Computed values

At the PBE level, rhombohedral Hf5Al2C3 [R-3m] shows a lattice parameter a of 3.283 Å and a length of lattice vector c of 51.12 Å.
At the PBEsol level, Nb2CN [P-3m1] (under +2% of biaxial strain in the (0001) plane) shows a lattice parameter a of 3.073 Å and a length of lattice vector c of 5.365 Å.
According to PBEsol, Sn substituting for In in CuPt-ordered InAlP2 [R3m] (1 in 7) has a lattice parameter a of 3.994 Å, a length of lattice vector c of 19.82 Å, a ⟨dNN⟩ (dopant site, 4-fold coordination) of 2.529 Å and a volume change per atom of 0.043 %.
According to PBE, orthorhombic cesium triiodide [Pnma] has a lattice parameter a of 11.26 Å, a lattice parameter b of 7.238 Å, a length of lattice vector c of 10.49 Å, a density of 3.992 g/cm^3, an average nearest-neighbor distance of 3.194 Å and a shortest nearest-neighbor distance of 2.905 Å. When it is measured, a = 11.09, b = 6.86, c = 9.98 Å (diffraction, on the paper's own axes) and the density is 4.47 g/cm³.
According to rev-vdW-DF2, 2H-molybdenum disulfide has a lattice parameter a of 3.168 Å and a length of lattice vector c of 12.34 Å. In experiments on it, a = 3.16, c = 12.294 Å (β (hP6)).
According to r²SCAN, monoclinic RuNiSi2 [P2_1] has a lattice parameter a of 4.563 Å, a lattice parameter b of 4.613 Å, a length of lattice vector c of 4.568 Å, a density of 7.460 g/cm^3, an average nearest-neighbor distance of 2.364 Å and a ∠(a, c) of the conventional cell of 90.08 degrees.
According to PBEsol, L10 NiFe [P4/mmm] has a lattice parameter a of 2.474 Å and a length of lattice vector c of 3.524 Å. Measurements on it find a = 2.533, c = 3.582 Å (diffraction).
At the r²SCAN level, a Nb_W center in tetragonal TaWMo [I4mm] (dopant: Nb, 20%) shows a lattice parameter a of 3.200 Å, a length of lattice vector c of 9.674 Å, a ⟨dNN⟩ (dopant site, 14-fold coordination) of 2.971 Å and a volume change per atom of 0.728 %.